DFT results

CaZn [Pm-3m] by r2SCAN => formation energy with respect to competing phases 23 meV/atom
B3CNb5 [Amm2, #38] by r2SCAN => ρ 7.59 g/cm^3, formation energy with respect to competing phases 102 meV/atom, atomization energy per atom 7.15 eV/atom, DOS at E_F 0.38 per eV per atom
Ba3CaP2Cl2 [Cm] by r2SCAN+rVV10 => ρ 3.76 g/cm^3, formation energy with respect to competing phases 31 meV/atom, atomization energy per atom 4.29 eV/atom
MgRu6P4 [P-6m2] by r2SCAN+rVV10 => spectral bandwidth of optical hyperbolicity 0.00 eV, C* 7, CIE 1976 lightness (L*) 78, a* value -1, CIE b* 7, flat-surface absorptance averaged over the solar spectrum 45 %
zinc cyanamide [I-4m2, #119] by r2SCAN => total magnetic moment per atom 0.00 μ_B/atom
BeCN2 [Cmc21] by HSE06 => calculated minimum direct band gap 3.48 eV
GeHfTe4 [Pmn2_1, #31] by HSE06 => calculated E_g 1.02 eV [experimental value: GeHfTe4 (Cmc21): optical gap = 0.6 eV (assuming an indirect gap, at room temperature, from a Tauc plot of absorption)]
InO6TaTi [P4_2nm, #102], temperature: 300, bands: hse06, carriers: holes, doping: 19 by strained cells' levels (r2SCAN, without spin-orbit coupling) => valence-band deformation potential 1.5 eV
Ca2Pd3Si [R-3m, #166] by PBEsol => ρ(300 K) 12.4 μΩ·cm
PPb [R3m, #160] by r2SCAN with spin-orbit coupling => signed inversion gap at the r2SCAN level (positive if normal, negative if inverted) 0.40 eV
delafossite silver ferrite [R-3m, #166] by r2SCANh => energy gap at the r²SCANh level 2.02 eV, r²SCANh direct–fundamental gap difference 0.03 eV [experimental value: optical gap = 1.82 eV (3-layer polytype, powder, diffuse reflectance)]
stibiocolumbite (NbO4Sb) by HSE06 => calculated E_g 3.72 eV [experimental value: band gap = 3.1 eV (powder, diffuse reflectance)]
PtTa [P4/mmm, #123] by PBEsol => phonon-limited resistivity along the most conductive direction at 300 K 10.02 μΩ·cm, ratio of the largest to the smallest principal resistivity 1.02, phonon contribution to the electrical resistivity at 77 K (Ziman formula) 1.68 μΩ·cm, temperature coefficient of the phonon-limited resistivity at 300 K 0.36 % per K, electron mean free time in the Drude model at 300 K 11.2 fs, DFT-PBEsol intraband plasma frequency 6.58 eV
Bi2BrLiSr [Pmmn, #59] by r2SCAN+rVV10 => spectral bandwidth of optical hyperbolicity 1.52 eV, C* 11, CIE 1976 lightness (L*) 84, a* value 0.00, CIE b* 11, smallest principal plasma frequency ħω_p 0.40 eV
Rb3Au3Sb2 [R-3m], temperature: 600, carriers: holes, doping: 19 by r2SCAN => calculated E_g^SOC 1.22 eV
CsCuSe [Cmcm, #63] by HSE06 => formation energy from the elements -0.83 eV/atom
Si3AsP2Cl3 [P31m] by r2SCAN+rVV10 => largest principal effective mass of holes 0.86 m_e, energy separation between the highest and second-highest valence bands at the VBM k-point 0.11 eV, minimum energy separation to the next conduction band for states near the CBM 0.37 eV, minimum energy spacing between the highest and second-highest valence bands near the band edge 0.00 eV, limited electron density-of-states effective mass 1.94 m_e
Co2LiNaS4 [P-3m1, #164] by r2SCANh => V/N 15.1 Å^3/atom
CuO5RhZn3 [P3m1, #156], temperature: 300 by Boltzmann equation in r2SCAN => κ_l,avg at T = 300 K (r²SCAN) 26.3 W/mK, smallest eigenvalue of the κ_L tensor at 300 K (r2SCAN-BTE) 16.27 W/mK, ratio of maximum to minimum directional lattice thermal conductivity at 300 K from the Boltzmann transport equation with the r2SCAN functional 1.92, mean fractional phonon linewidth at T = 300 K from r²SCAN Boltzmann transport calculations 0.6 %, fraction of the phonon thermal conductivity carried by interband tunneling at 300 K (r2SCAN BTE) 1 %
Bi2O8PbSi2 [R-3m, #166] by r2SCAN+rVV10 => frequency of the lowest-lying optic mode at the zone centre -207 cm-1, highest Γ-point phonon frequency including LO–TO splitting 1009 cm-1
BaNbO6Ta [P-1, #2] by r2SCAN => formation energy from the elements -3.20 eV/atom
Be3F10K2Li2 [P2_12_12, #18] by r2SCAN+rVV10 => V/N 14.9 Å^3/atom
LiBiPd2O4 [P4/nmm] by r2SCAN => formation energy from the elements -1.15 eV/atom
BiCuPt [F-43m, #216] by r2SCAN+rVV10, from the optical spectrum => free-carrier plasma frequency ω_p 6.38 eV